Computed values

1. ordered In₀.₁₂₅Al₀.₈₇₅As (No. 25), neutral vacant As site (site 2 of 6), supercell of 32 atoms: r²SCAN+rVV10 largest spin moment on one atom 0.088 μB
2. AmOCl (No. 129): PBEsol+U largest spin moment on one atom 5.339 μB
3. Cr₂InCl₆ (No. 162): r2SCAN (remark: doubtful: differences from other cells or methods may come from unequal k-meshes, smearings or other settings) largest spin moment on one atom 3.282 μB
4. Bi₄Fe₈SO₁₇ (No. 6): r2SCAN (remark: not the ground state) largest spin moment on one atom 4.071 μB
5. InMnI₃(001) (No. 12), 10.6 Å thick film: HSE12 (remark: not the ground state) largest spin moment on one atom 4.571 μB
6. Ru₈Al₁₅Sb (No. 5): r2SCAN (remark: doubtful: the moment doesn't fit the electron count, so bands are partly filled on this k-mesh) largest spin moment on one atom 0.299 μB
7. Cs2RbFeF6 (Fm-3m), neutral F vacancy, 30-atom cell: r2SCAN (remark: doubtful: the run may have ended in a false, metastable or unconverged electronic or spin state) largest spin moment on one atom 4.074 μB
8. CuNb₂O₆ (No. 2): PBEsol (remark: not the ground state) largest spin moment on one atom 0.606 μB
9. Cs₂LiFeCl₆(110) (No. 225), 10.6 Å thick film: PBEsol (remark: not the ground state) largest spin moment on one atom 3.858 μB
10. Cs₂K₂OsO₄(010) (No. 12), 9.6 Å thick film: AM05 largest spin moment on one atom 1.271 μB
11. NpAl₃ (No. 221): PBEsol largest spin moment on one atom 3.504 μB [measured: ordered moment = 1.3 μB (polycrystal, for Np, neutron diffraction and 237Np Mössbauer spectroscopy)]
12. Cs₂LiMnH₆ (No. 147): AM05 largest spin moment on one atom 2.039 μB